First-principles data

According to DFT-PBEsol, the (11-20) surface of Cd2NF (space group R-3m) (3.5 Å film) has a work function of 4.62 eV.
Experiment gives Tl (P63/mmc) a work function of 3.7 eV (average of many determinations). At the DFT (r2SCAN) level, the Tl (0001) surface (space group P63/mmc) (13.9 Å thick) shows a work function of 3.50 eV.
According to DFT-PBEsol, the GeTiY (100) surface (space group P4/nmm) (4.0 Å thick) has a work function of 3.23 eV.
According to DFT-PBE, the (100) surface of Pb4SnSe5 (space group I4/mmm) (6.4 Å film) has a work function of 3.91 eV.
According to DFT-PBEsol, the BaGeMg (100) surface (space group P4/nmm) (6.9 Å thick) has a work function of 3.18 eV.
When the (0001) surface of Fe2O3 (R-3c) is measured, the work function is 5.4 eV (α, single crystal, (0001) face, polished and annealed). According to DFT-PBE, the (0001) surface of Fe2O3 (space group R-3c) (8.9 Å film) has a work function of 3.75 eV.
According to vdW-DF-cx, a (100) slab of Z phase (CrNNb) (4.5 Å thick) (remark: doubtful) has a work function of 3.82 eV.
At the DFT (LDA) level, the AgAlCo (110) surface (space group I4mm) (12.2 Å thick) shows a work function of 4.88 eV.
At the DFT-PBE level, the P2Zr (010) surface (space group Pnma) (7.0 Å thick) shows a work function of 4.39 eV.
According to DFT-PBEsol, the PtSi2Zr (100) surface (space group Pmn21) (8.1 Å thick) has a work function of 4.19 eV.
In the lab, S2Ta (P63/mmc) shows a work function of 5.6 eV. According to optB88-vdW, an isolated sheet of S2Ta (space group R-3m) (1L) has a work function of 5.27 eV.
According to DFT (LDA), the L12 Ni3Si (111) surface (4.0 Å thick) has a work function of 5.06 eV.
At the DFT-PBE level, the C2ScTa (11-20) surface (space group R-3m) (6.4 Å thick) shows a work function of 3.48 eV.
Experiment gives NiSi (Pnma) a work function of 4.84 eV. According to DFT-PBE, the B20 NiSi (110) surface (space group P213) (9.5 Å thick) has a work function of 4.71 eV.
According to LAK, the Ge2PdRu (010) surface (space group Pmn21) (17.4 Å thick) has a work function of 4.70 eV.
According to DFT-PBEsol, a film with its surfaces parallel to the (001) planes of Ni2Pt (slab thickness ca. 12 Å, Miller indices {110} referred to the underlying cubic lattice) has a work function of 4.66 eV.
At the DFT (LDA) level, a film with its surfaces parallel to the (111) planes of In2Pt (thickness t ≈ 15 Å) shows a work function of 4.37 eV.
At the optB88-vdW level, Bi incorporated on the Ti sublattice (Bi_Ti) in a sheet of Se2Ti (14.3% Bi substitution) shows a work function of 5.78 eV.
According to DFT (LDA), an isolated sheet of O1-CoO2 (1L) has a work function of 8.02 eV.
According to DFT-PBEsol, a film with its surfaces parallel to the (110) planes of InTe (~11 Å thick, outermost In replaced by Cd) has a work function of 4.15 eV.
At the vdW-DF level, the Cu2Sb2Sr (100) surface (space group P4/nmm) (4.6 Å thick) shows a work function of 3.97 eV.
According to DFT-PBEsol, the L12 Au3Ni (111) surface (space group Pm-3m) (9.2 Å thick) has a work function of 5.35 eV.
At the DFT (r2SCAN) level, the B2 AlCo (110) surface (space group Pm-3m) (8.1 Å thick) shows a work function of 4.92 eV.
According to DFT (LDA), the LaP2Ru2 (101) surface (space group I4/mmm) (11.3 Å thick) has a work function of 4.88 eV.
According to vdW-DF-cx, the B19 IrMo (001) surface (19.2 Å thick) has a work function of 4.81 eV.
At the DFT-PBEsol level, a film with its surfaces parallel to the (11-20) planes of Ca2N (~9 Å thick, outermost Ca replaced by Mg) shows a work function of 3.26 eV.
According to DFT-PBEsol, the (10-10) surface of α-Ta2C (space group P-3m1) (10.7 Å film) has a work function of 3.70 eV.
At the DFT-PBEsol level, the (100) surface of BaFe2PAs (space group I4mm) (3.8 Å film) (remark: doubtful) shows a work function of 4.33 eV.
According to DFT-PBE, the (10-10) surface of Fe2Si (space group P-3m1) (10.2 Å film) has a work function of 4.61 eV.
According to PBE+D3(BJ), a sheet of WSTe (space group P63mc) (4 layers) (remark: doubtful) has a work function of 3.12 eV.
According to DFT-PBEsol, the NbSi4Ti (010) surface (space group Amm2) (7.0 Å thick) has a work function of 4.61 eV.
At the DFT (r2SCAN) level, the N4NbTi2Zr (11-20) surface (space group R3m) (7.7 Å thick) shows a work function of 3.02 eV.